β-V₂Mn₂O₇, -0.8% biaxial strain in the (001) plane; r²SCAN; calculated energy gap: 0.4 eV [lab value: unstrained V2Mn2O7 (beta, monoclinic thortveitite-like, C2/m): band gap = 1.75 eV (powder, UV-vis diffuse reflectance)]
monoclinic SnPb₂SrTe₃S (Pm), +1% uniaxial strain along [100]; PBEsol (remark: doubtful); harmonic average of the effective mass of holes over crystal directions: 0.125 m0